Computed values

HSE03 run on Mg₅Bi (10-10) surface in R32, 6.4 Å thick film (remark: doubtful) finished: mean density of states in a window of roughly ±0.2 eV centred on E_F = 0.327 states/eV per atom
DFT-LDA run on wurtzstannite CZGeS finished: calculated largest spacing between adjacent energy levels near the Fermi level = 0.601 eV, calculated energy of the lowest unoccupied state relative to the highest occupied state = 0.601 eV; vs lab value: band gap 2.02 eV (300 K, polarized absorption)
r2SCAN meta-GGA run on AgAlSiTe₄ in I-4 finished: hole effective mass (harmonic mean over directions) = 0.336 m0, G_VRH = 18.35 GPa, Hill Young's modulus E_H = 46.14 GPa, second-order elastic constant C11 = 46.67 GPa, second-order elastic constant C12 = 19.32 GPa, second-order elastic constant C13 = 26.51 GPa
MS0 run on Mo₂IrCo in P4/mmm finished: mean density of states in a window of roughly ±0.2 eV centred on E_F = 0.579 states/eV per atom, ⟨v_F⟩ = 5.606 10⁵ m/s